HSE06 predicts that CaThBr6 in Pmma, no. 51 has a calculated E_g^dir of 3.26 eV. HSE06 gives La4Ti3O12 in P-1, no. 2 a calculated E_g^dir of 4.52 eV. In experiments on La4Ti3O12 (R-3), the optical gap is 3.9 eV (at an unstated temperature, from a diffuse-reflectance Tauc plot, on a powder). HSE06 predicts that sodium antimonite in C2/c, no. 15 has a calculated E_g^dir of 2.69 eV and a calculated band gap with SOC of 2.66 eV. HSE06 gives CaLaAsTe in P42/mmc a calculated E_g^dir of 0.85 eV and a calculated band gap with SOC of 0.70 eV.